Computed values

Within PBEsol, Mo substituting for Fe (next to 4 Fe and 8 Ni) in Fe3Ni5 (space group Cmmm) (1 in 12) (remark: doubtful) is found to have a substitution energy of 0.5 eV.
When Ag2 Ca1 Ge2 (I4/mmm) is measured, the volume is 20.49 Å³/atom (diffraction). Within PET-OMAD-S (machine-learned potential), Ag2 Ca1 Ge2 (space group I4/mmm, #139) is found to have a volume of 20 Å³ per atom.
Within PBEsol, Ta_Np in Np1 Si3 (space group P4/mmm, #123) (1 in every 8 substituted) is found to have a density of states within about 0.4 eV of the Fermi level of 1.076 states/eV per atom, a spin polarisation near the Fermi level of 9.15 %, a net spin moment of the cell of 2.765 μB and a largest spin moment on one atom of 2.378 μB.
Within optB86b-vdW, Ca1 Cu1 Mg1 (space group P4/nmm, #129) is found to have a density of states within about 0.4 eV of the Fermi level of 0.590 states/eV per atom.
Within r2SCAN, Cr substituting for Hf in Hf2Ge (space group I4/mcm) (1 in 16) (remark: doubtful) is found to have a net spin moment of the cell of 1.478 μB and a largest spin moment on one atom of 3.248 μB.
Al3 Ge2 Mg3 Zn1(10-10) surface (space group P-62m, #189) (t_film = 11.7 Å) was studied in HSE06, where its calculated band gap equals 0.0 eV.
Sn substituting for Ga in FeCo2Ga (space group Fm-3m) (1 in 8) was studied in PBEsol, where its lattice constant a equals 5.673 Å, its mean distance from the doped site to its 8 nearest neighbours equals 2.517 Å and its change in volume per atom equals 1.921 %.
Within PET-OMAD-S (machine-learned potential), Ag2 Hg1 Pd4 Ta2 (space group Cm, #8) is found to have a formation energy of -0.2 eV per atom.
Co1 Ga2 Mg1(010) surface (space group P21/c, #14) (t_film = 10.7 Å) was studied in PBEsol, where its work function equals 4.6 eV.
Within PBEsol, Fe4 Ir3 (space group I4/mmm, #139) is found to have a magnetic moment of 1.5 μB per atom.
Within r2SCAN+D3(BJ), ordered CdSe0.5Te0.5(110) surface (space group I-42d, #122) (t_film = 8.9 Å) (remark: doubtful: it includes the strain energy of another functional's geometry) is found to have a surface energy of 0.4 J/m².
Au1 W1(110) surface (space group Pm-3m, #221) (t_film = 9.0 Å) was studied in PBEsol, where its surface energy equals 0.9 J/m².